Task: estimate the PET-OMat-S (machine-learned potential) result for selenium incorporated on the bromine sublattice in Sr3AsClBr2 (#123) (1 in 8).
Answer: energy of substitution 1.06 eV

Task: estimate the DFT (PBEsol) result for Sn substituting for In (4-fold site) in Pd3In7 (Im-3m) (1 in 28).
Answer: average DOS within approximately ±0.4 eV of the Fermi level 0.224 states/eV per atom

Q: What does r2SCAN+D3(BJ) give for Pb substituting for Sb (site 2 of 2) in AuSb4Te7 (P-3m1) (1 in 12)?
A: The average DOS within approximately ±0.4 eV of the Fermi level is 0.381 states/eV per atom.

Task: estimate the PET-OMAD-S (machine-learned potential) result for Nb4N5 (#87).
Answer: average volume per atom 11.1 A^3/atom
Experimentally, it has a volume of 11.28 Å³/atom (diffraction).